DFT-LDA predicts that MgZnO2 in P4/mmm, no. 123 ((110)-plane biaxial strain: +0.8%) has a theoretical smallest direct gap of 2.875 eV. When MgZnO2 (alloy, P63mc) is measured, the band gap is 4.5 eV (film).

DFT (PBEsol) predicts that Ca3Tl2Cd in P-3m1, no. 164 has a theoretical band gap of 0.0 eV.

DFT-LDA predicts that NbSe in Pm-3m, no. 221 has a volume of 20 Å³/atom.

DFT (PBEsol) gives TiAgNiAl in P4mm, no. 99 a lowest zone-center optical phonon frequency (negative if imaginary) of 106.5 cm-1.

EAM (force field) gives TaW2Ti in Pmmm, no. 47 a lowest zone-center optical phonon frequency (negative if imaginary) of 96.71 cm-1.

DFT (PBE) gives hcp Mg in P63/mmc, no. 194 ((0001)-plane biaxial strain: +1%) a c-axis resistivity scaling figure of merit (ρ_0λ) of 8.964 10⁻¹⁶ Ω m², a strain energy per atom of 1.009 meV/atom and a ⟨σ_∥⟩ (tension positive) of 0.722 GPa.

r2SCAN meta-GGA predicts that Ta3HfC4 in Pm-3m, no. 221 (lattice parameters set to Ta3TiC4 values) has a theoretical band gap of 0.0 eV.

DFT (PBEsol) gives W an electron-phonon coupling constant λ of 0.299 and a mean free path of electrons at 300 K of 17.12 nm. When it is measured, the electron–phonon coupling constant is 0.28 (empirical, from tunnelling, Tc and specific heat).

PET-OMAD-S (machine-learned potential) gives PbSnSeTe in R3m, no. 160 a polycrystalline shear modulus in the Voigt-Reuss-Hill approximation of 16.85 GPa, a modulus of elasticity (Hill average) of 44.94 GPa, an elastic constant C11 of 70.43 GPa, an elastic constant C12 of 21.13 GPa, an elastic constant C13 of 42.99 GPa and an elastic constant C33 of 51.31 GPa.

DFT (PBE) predicts that RuB2 in Fddd, no. 70 has a theoretical band gap of 0.0 eV. When RuB2 (orthorhombic layered, puckered boron honeycomb, Pmmn) is measured, the band gap is 0 eV (metallic, no gap).

r2SCAN meta-GGA predicts that sulvanite-type Cu3VSe4 has an electron band mass of 1.64 m_0.

DFT-LDA predicts that CdTe in Cmc21, no. 36 has a volume of 33 Å³/atom. In experiments on CdTe (F-43m), the volume is 34.01 Å³/atom (diffraction).